Computed values

According to r²SCAN, NaLi2Ac3Sb3H3 in R3 has an E_f of -0.99 eV per atom.
At the PET-OMAD-S (machine-learned potential) level, the Sr-Ca-Ag-Zn compound SrCa2Ag2Zn in C2/m shows a volume per atom of 25.4 A^3/atom.
At the LDA level, chalcopyrite AgInS2 shows a highest Gamma-point phonon wavenumber of the calculated cell of 321.7 cm⁻¹.
At the PET-OMat-S (machine-learned potential) level, FePtCu2 in P4mm shows a softest optical mode frequency at q = 0 (negative if unstable) of 103.4 cm⁻¹.
According to vdW-DF2, the Co-V compound CoV in Pm-3m (remark: without LO-TO splitting) has a highest phonon wavenumber at q = 0 (without LO–TO splitting) of 183 cm⁻¹.
According to HSE06, RbZnSb in P63/mmc has a theoretical band gap of 1.12 eV.
According to GW (G0W0 from HSE06), Tl2MgGeS4 in I-42m has a theoretical band gap of 1.94 eV.
At the MVS level, BiPO4 in Cmcm shows a theoretical minimum vertical band gap of 4.924 eV.
According to rVV10, Ti2MoS4Se2 in P-6m2 (remark: without LO-TO splitting) has a highest phonon wavenumber at q = 0 (without LO–TO splitting) of 377 cm⁻¹.
According to r²SCAN, the Fe-Pt compound FePt in Amm2 has a density ρ of 14.87 g/cc, a mean nearest-neighbour distance of 2.586 Å, a lattice constant a of 4.368 Å, a unit-cell edge length b of 7.969 Å, a c of 4.832 Å and a mean bond length between the Fe site and its 12 nearest neighbours of 2.707 Å. When FePt (P4/mmm) is measured, the density is 15.5 g/cm³ (equiatomic permanent-magnet alloy).
At the GGA-PBEsol level, ordered InAs0.8Sb0.2 in I-4 shows a softest optical mode frequency at q = 0 (negative if unstable) of 52.30 cm⁻¹, a lattice thermal conductivity at 300 K, averaged over x, y and z of 12.52 W/mK, a lattice thermal conductivity perpendicular to the c axis at 300 K of 12.72 W/mK, a κL along the c axis at 300 K of 12.12 W/mK and a directionally averaged lattice thermal conductivity at 300 K without isotope scattering of 12.54 W/mK.
According to LDA, SrPtWO6 (strontium platinum tungsten oxide) in P312 has an E_f of -2.16 eV per atom.
At the r²SCAN level, ordered RbCl0.25Br0.75 in Pm-3m ([110] axis strained uniaxially by -1.2%) (remark: without LO-TO splitting) shows a highest phonon wavenumber at q = 0 (without LO–TO splitting) of 101 cm⁻¹.
At the GGA-PBEsol level, LaO2 (lanthanum oxide) in C2/m shows a volume per atom of 15.1 A^3/atom.
According to GGA-PBEsol, Cu2FeCl4 (copper iron chloride) in I-42m has an E_f of -0.54 eV per atom.
At the GGA-PBEsol level, In4HfO8 in C2/m shows a static dielectric constant of 13.8.
According to r2SCAN+D3(BJ)-ATM, NaAsTi2O6 in C2/m has an electron effective mass m* of 1.47 m0.
According to PET-OMAD-S (machine-learned potential), L12 Pt3In ([111] axis strained uniaxially by +0.75%) has a volume per atom of 15.9 A^3/atom. Measurements on unstrained Pt3In (Pm-3m) find a volume of 15.86 Å³/atom (diffraction).
At the TASK level, ordered Mg0.5Cd0.25Zn0.25Te in Pmm2 (sheared by +3.38% between the [010] and [100] axes) shows a theoretical band gap of 2.87 eV.
At the GGA-PBEsol level, Cs2K3LiF6 (cesium potassium lithium fluoride) in C2 (remark: without LO-TO splitting) shows a highest phonon wavenumber at q = 0 (without LO–TO splitting) of 394 cm⁻¹.
At the GGA-PBEsol level, the Ca-La-Rh-Pt compound CaLaRhPt in Amm2 shows a softest optical mode frequency at q = 0 (negative if unstable) of 72.21 cm⁻¹.
According to r2SCAN+rVV10, LaCo2SnSi (lanthanum cobalt tin silicide) in I4mm has an E_f of -0.46 eV per atom.
At the HSE06 level, CeScSi (cerium scandium silicide) in I4/mmm shows a theoretical band gap of 0.00 eV.
According to r²SCAN, Li2YLuSeS3 in Pm has a static dielectric constant of 18.9.